crystal & space group & case & method & remark & result & measured \\
\hline
Cu₃PS₄ & Pm & -0.8% biaxial strain in the (001) plane & PET-OMAD-S (machine-learned potential) & - & E_strained − E_unstrained 0.916 meV/atom; avg. in-plane stress (+ = tension) -1.131 GPa & - \\
Ti₂SrBaO₆ & Fm3̄m & - & r2SCAN & - & calculated minimum direct band gap 2.211 eV & Ti2SrBaO6 (alloy, Pm-3m): smallest direct gap = 3.96 eV (film, optical transmittance) \\
GeSiC₂ & P6₃mc & - & PBE & - & hole effective mass (harmonic mean over directions) 0.537 m0 & - \\
HfZr2TiS8 & P-4m2 & - & PBEsol & - & calculated minimum direct band gap 0.299 eV & - \\
SnWSe4 & P-6m2 & - & LDA & without LO-TO splitting & highest phonon wavenumber at q = 0 (without LO–TO splitting) 277 cm^-1 & - \\
MnP-type NiSi & - & -2% biaxial strain in the (010) plane & PBEsol & - & calculated bandgap 0.00 eV & unstrained NiSi (Pnma): band gap = 0 eV (a metal, no gap) \\
Fe₂La & Fd3̄m & spins ferromagnetic & r2SCAN & doubtful: it includes the strain energy of another functional's geometry & E_form 0.25 eV per atom & - \\
CdGeNAs & P3m1 & at 3 GPa & PBE & - & volume change -3.886 % & - \\
SnVS₄ & - & free-standing 2D crystal, -2% biaxial strain in its plane & r2SCAN & - & average DOS within approximately ±0.2 eV of the Fermi level 0.381 states/eV per atom; spin polarization near EF 81.64 %; highest spin magnetic moment among all atomic sites 1.055 μB & - \\
GaTe & - & free-standing 2D crystal & PBEsol & - & VBM depth below vacuum 5.36 eV & - \\
TaNb2N3 & Pmn21 & -1.6% biaxial strain in the (001) plane & PBE & - & average DOS within approximately ±0.4 eV of the Fermi level 0.110 states/eV per atom; E_strained − E_unstrained 13.19 meV/atom; avg. in-plane stress (+ = tension) -12.14 GPa & - \\
Al₃CuCoRu & Amm2 & +2.4% uniaxial strain along [100] & PBE & - & magnetic moment 0.09 Bohr magnetons per atom & - \\
GaCrP & P-62m & - & PBE & - & magnetic moment 0.25 Bohr magnetons per atom & - \\
MnPS3 & C2/m & +1.5% uniaxial strain along [010] & r2SCAN & - & highest spin magnetic moment among all atomic sites 4.362 μB & unstrained MnPS3 (monoclinic layered, antiferromagnetic, C2/m): ordered moment = 4.43 μB (for Mn, neutron powder diffraction) \\
PdPtCo₂ & P4mm & - & r2SCAN+rVV10 & - & magnetic moment 1.23 Bohr magnetons per atom & - \\
HfTaBa₂O₆ & P4/mmm & - & MACE-MPA-0 (machine-learned potential) & without LO-TO splitting & highest phonon wavenumber at q = 0 (without LO–TO splitting) 575 cm^-1 & - \\